Calculated properties

vdW-DF-C09 predicts that BrF₃ [No. 36] (+1% biaxial strain in the (001) plane) (remark: doubtful: it relaxed to a cell whose proportions differ from the given one's by over 8%) has a V/N of 14.9 Å^3/atom. Measurements on unstrained BrF3 (Cmc21) find a volume of 16.07 Å³/atom (diffraction).
SevenNet-0 (machine-learned potential) gives Pb2ZrNbO6 [Pmm2] a heat of formation of -2.19 eV per atom.
GLLB-SC gives ordered GaP₀.₅As₀.₅ [No. 156] a hole effective mass (harmonic mean over directions) of 0.192 m_e.
PET-OMat-S (machine-learned potential) predicts that ordered Ge₀.₅Si₀.₅O₂ [No. 65] (+2% biaxial strain in the (001) plane) (remark: without LO-TO splitting) has a highest-frequency Γ mode without LO–TO splitting of 805 cm⁻¹.
GGA-PBEsol gives Mg7ZnS8 [Cmmm] a lowest optical-branch frequency at the BZ center (negative for an imaginary mode) of 82.79 cm⁻¹, a mean clamped-ion dielectric constant of 5.912 and an orientationally averaged refractive index in the long-wavelength limit of 2.432.
GFN1-xTB (tight binding) predicts that ScGa3O6 [Cm] has a V/N of 10.8 Å^3/atom.
r²SCAN predicts that Hf₂Zr₂NbC₃N₂ [No. 44] has a calculated E_g of 0.00 eV.
GGA-PBE gives VMoGe₄ [No. 180] a heat of formation of -0.07 eV per atom.